Simulation summary

crystal; symmetry; system; measured; functional; remark; result
CrMoN2; P-3m1; -; -; PBE; doubtful; "lattice constant a 2.794 Å; c lattice constant 5.395 Å; ρ_calc 8.009 g/cc; average nearest-neighbor distance ⟨dNN⟩ 2.073 Å; minimum first-shell distance around Mo 2.167 Å; longest Mo–neighbour distance in the first coordination sphere 2.167 Å"
trigonal ordered In0.5Ga0.5As; P3m1; -; -; r²SCAN; without LO-TO splitting; highest optical phonon frequency at Γ 247 cm^-1
monoclinic ordered Ga0.5Al0.5Sb; C2/m; -; -; LDA+SOC; -; "N(E) within ~0.2 eV of EF 0.341 states/eV per atom; Fermi-surface average of vF 9.445 10⁵ m/s"
cubic Al3Te4; Fd-3m; -; -; PET-MAD-S 1.6 (machine-learned potential); without LO-TO splitting; highest optical phonon frequency at Γ 310 cm^-1
tetragonal AlCu; P4/mmm; -0.75% [110] uniaxial strain; -; r²SCAN; doubtful: it relaxed to a cell whose proportions differ from the given one's by over 8%; "N(E) within ~0.2 eV of EF 0.274 states/eV per atom; Fermi-surface average of vF 9.442 10⁵ m/s; energy relative to the unstrained structure 0.417 meV/atom; applied uniaxial stress (σ > 0 for tension) -1.035 GPa"
Au; -; under an applied pressure of 4 GPa; Au (Fm-3m) at ambient pressure: plasma energy 8.9 eV (Drude fit with constant interband permittivity); TPSS; -; "N(E) within ~0.2 eV of EF 0.278 states/eV per atom; Fermi-surface average of vF 13.63 10⁵ m/s; ħω_p (directional average) 9.007 eV; direction-averaged ρλ 8.380 10⁻¹⁶ Ω m²"
LiSbS3; R3c; -; -; PET-MAD-S 1.6 (machine-learned potential); -; lowest ω_opt(Γ) (< 0 if imaginary) 104.2 cm^-1
monoclinic ordered GaAs0.75Sb0.25; Cm; -; -; GFN1-xTB (tight binding); -; average volume per atom 25 Å³ per atom
cubic TbH2; Fm-3m; -; ordered moment 7.6 μB (for Tb, 4.6 K, neutron diffraction); LDA (VWN); not the ground state; "Fermi-surface average of vF 0.474 10⁵ m/s; spin polarization ratio near the Fermi energy -93.86 %; max. atomic spin moment ms 5.869 μB"
trigonal ordered Cd0.5Zn0.5Se; P3m1; under an applied pressure of 4 GPa; -; PW91; without LO-TO splitting; highest optical phonon frequency at Γ 233 cm^-1
ordered GaTe0.5Se0.5; -; atomically thin sheet; -; LDA; without LO-TO splitting; highest optical phonon frequency at Γ 304 cm^-1
tetragonal CuW; P4/mmm; -; -; MACE-MPA-0 (machine-learned potential); without LO-TO splitting; highest optical phonon frequency at Γ 205 cm^-1
cubic ordered Mg0.5Zn0.5Sc2O4; F-43m; +2.4% [001] uniaxial strain; -; PBEsol; -; average volume per atom 12 Å³ per atom
trigonal ordered MoS0.5SeTe0.5; P3m1; -; -; HSE06@PBE; -; computed minimum direct band gap 1.142 eV
Cu; -; -; transverse speed of sound 2260 m/s, or 2.26 km/s (mean value), Debye temperature 343 K (compiled low-temperature limit); LDA; -; "aggregate shear-wave velocity VS 2.572 km s⁻¹; Debye characteristic temperature from elastic data 388.2 K"
SrSc2HfO6; Imm2; -; -; PBEsol; -; computed minimum direct band gap 3.887 eV